Simulation summary

NaRbKAs (F-43m)
functional: HSE12s
calculated Eg (direct): 0.541 eV

Pt2InSn (No. 123), in the unit cell of Rh2InSn
functional: BEEF-vdW
density of states within about 0.2 eV of the Fermi energy: 0.328 states/eV per atom
avg. Fermi velocity vF: 8.534 10⁵ m/s

MoRh6Ga (No. 123)
functional: DFT-r2SCAN
atomic volume: 13.9 Å³ per atom

Mn2N (P63/mmc)
functional: TPSS
density of states within about 0.2 eV of the Fermi energy: 0.897 states/eV per atom

Au2Se (No. 164)
functional: HSE03
density of states within about 0.2 eV of the Fermi energy: 0.459 states/eV per atom
avg. Fermi velocity vF: 8.989 10⁵ m/s

B19 VPt (Pmma)
functional: LAK
atomic volume: 14.4 Å³ per atom
measured: VPt (P4/mmm): volume = 14.08 Å³/atom (diffraction)

LaYIn2O6 (Pmn21)
functional: r²SCAN+D3(BJ)-ATM
CBM effective mass: 0.42 mₑ

CoNi2Fe3 (No. 12)
functional: DFT-PBEsol
ΔHf: -0.01 eV atom⁻¹